With DFT-LDA, we obtain for a 2D sheet of boron nitride (BN) a lowest optical phonon at the zone centre (negative if imaginary) of 819.4 cm⁻¹.

When unstrained Sb2Te3 (rhombohedral, R-3m) is measured, the highest zone-centre phonon is 165 cm⁻¹ (Raman spectroscopy). Calculations on Sb2Te3 (R-3m) (+1.5% uniaxial strain along [11-20], other dimensions held) with PBE+D3(BJ) (remark: without LO-TO splitting) yield a highest zone-center phonon of 165 cm-1.

Experiment gives unstrained SiC (α, P63mc) a hole mass of 1 m_e (weighted average). Calculations on 8H-silicon carbide (+1.6% [1-100] uniaxial strain, lateral dimensions fixed) with GFN1-xTB (tight binding) yield a hole mass (harmonic mean over directions) of 0.852 m_e.

With HSE06@PBE, we obtain for Zn5MgSe6 (Pmm2) a calculated smallest direct gap of 2.513 eV.

With DFT (PBE), we obtain for Pt2LaSi2 (P4/nmm) a volume of 18.6 Å³/atom.

Calculations on Al8CuRh2Co (Cmmm) with DFT (PBE) yield a lattice constant a of 5.457 Å, a lattice constant b of 8.501 Å, a lattice constant c of 8.476 Å, a density of 4.596 g/cm³, a mean distance to the nearest neighbour of 2.500 Å and a shortest distance from Al to its first shell of neighbours of 2.469 Å.

Calculations on CdCl2-type nickel chloride (R-3m) (-3% biaxial (0001) strain at constant perpendicular cell length) with vdW-DF-C09 (remark: without LO-TO splitting) yield a highest zone-center phonon of 287 cm-1.

With rev-vdW-DF2, we obtain for B6N5P (P-6m2) (at 8 gigapascals) a volume of 8.9 Å³/atom.